Computed values

With HSE12, we obtain for monoclinic NbLa4As2Te in P2/m a V/N of 31 A^3/atom.

Calculations on tetragonal Y5SiS4 in I4/m with HISS yield a V/N of 22 A^3/atom.

With HSE06, we obtain for α-NbO2 in I41/a a V/N of 12 A^3/atom. Measurements on NbO2 (I41/a) find a volume of 11.72 Å³/atom (diffraction).

Calculations on orthorhombic ordered Hf1.5Ti0.5Pt3 in Amm2 (+1% biaxial strain in the (001) plane) with r2SCAN yield a longest center-to-vertex distance in the Ti coordination polyhedron of 3.460 Å and a relative change in the (001) interplanar spacing of -0.772 %.

Calculations on orthorhombic ordered Ta0.5Nb0.5 in Pmm2 with AM05 yield a calculated band gap Eg of 0.0 eV.

With r2SCAN, we obtain for monoclinic Y6As2SbBi3 in C2/m (-4.5% uniaxial strain along [100], other dimensions held) a mean nearest-neighbour distance of 2.900 Å, a minimum first-shell distance around As of 2.820 Å and a longest center-to-vertex distance in the As coordination polyhedron of 2.979 Å.

With HSE06+D3(BJ), we obtain for monoclinic Sn4S6TeSe in Pm a calculated band gap Eg of 0.0 eV.

With r2SCAN, we obtain for monoclinic Pd2Pt3Fe2 in C2/m (on the lattice of Fe2Pt3Ni2) a calculated band gap Eg of 0.0 eV.

Calculations on TaPt5 in P-62m with PBEsol yield a V/N of 15 A^3/atom.

Calculations on MgLaNi2Sn2 in P-3m1 with r2SCAN yield a V/N of 21 A^3/atom.

With WC, we obtain for rhombohedral Li2HCl in R-3m (+3% biaxial strain in the (0001) plane) a hole conductivity effective mass (directional harmonic mean) of 0.803 mₑ, an E_strain of 5.756 meV/atom and an avg. in-plane stress (+ = tension) of 2.238 GPa.

Calculations on orthorhombic InS in Pnnm (-3% uniaxial strain along [100]) with HSE06 yield a calculated lowest direct band-gap energy E_dir of 2.616 eV, a hole conductivity effective mass (directional harmonic mean) of 0.564 mₑ, an E_strain of 0.960 meV/atom and a σ_uniaxial (tensile > 0) of -0.338 GPa. Measurements on unstrained InS (orthorhombic, Pnnm) find a smallest direct gap of 2.58 eV (single crystal, 10 K, optical absorption).

With r2SCAN+rVV10, we obtain for rhombohedral Pb2SnFeO6 in R-3 (R-3 order with 100% unlike pairs) a N(E) within ~0.4 eV of EF of 0.212 states/eV per atom, a degree of spin polarisation around EF of 98.76 %, a highest spin magnetic moment among all atomic sites of 3.462 μB and a total-energy difference E − E(ordered R3) of -0.280 meV/atom.

Calculations on tetragonal CrBaO4 in I4_1/a with HSE06 yield a calculated lowest direct band-gap energy E_dir of 3.969 eV. Experimentally, CrBaO4 (Pnma) has a band gap of 2.63 eV.

With r2SCAN, we obtain for trigonal Hg5Pb3Se8 in P3m1 an E_f of -0.3 eV atom⁻¹.

With BLYP, we obtain for triclinic Si6CSn4Ge in P1 (-1.5% biaxial strain in the (010) plane) a N(E) within ~0.4 eV of EF of 0.078 states/eV per atom.

Calculations on tetragonal Mn2HfAs2 in I4/mmm with SevenNet-0 (machine-learned potential) (remark: doubtful: it relaxed to a cell whose proportions differ from the given one's by over 8%) yield a frequency of the lowest Γ-point optical mode (negative values denote imaginary frequencies) of 37.28 cm-1.

With PBEsol, we obtain for SrSiS3 in Pm-3m a B0 of 77 GPa.

Calculations on trigonal MnRaTeO6 in P312 (at 2 GPa) with SCAN yield a V/N of 15 A^3/atom.

With r2SCAN, we obtain for HfTi3Si4 in Pmmm a longest center-to-vertex distance in the Si coordination polyhedron of 2.919 Å.

Calculations on orthorhombic ZnCuO2 in Pmmn with MACE-MPA-0 (machine-learned potential) yield a V/N of 10 A^3/atom.

With r2SCAN+D3(BJ), we obtain for trigonal HgB2C8N8 in P-3m1 (at 1 GPa) a calculated band gap Eg of 4.9 eV.

With HSE06, we obtain for monoclinic Sn5MgSe6 in C2/m (+5.4% shear strain between [100] and [010]) a calculated band gap Eg of 0.3 eV.

Calculations on C4H9Cl2F3O3PTeSb in P21/c with rVV10 yield a G_VRH of 7.18 GPa, an E_VRH of 18.67 GPa and a Poisson's ratio from the Hill-averaged bulk and shear moduli of 0.299.